Sm3Sb5O12 (I-43m): calculated and measured properties

Volume. Calculations give 16.37 Å³/atom with r²SCAN. In the lab it is 16.80 Å³/atom (diffraction).